Calculated properties

Rb2NaNiF6 [Fm-3m] by r2SCAN meta-GGA => lattice constant a 8.368 angstrom; vs experimental value: a = 8.37 Å (powder)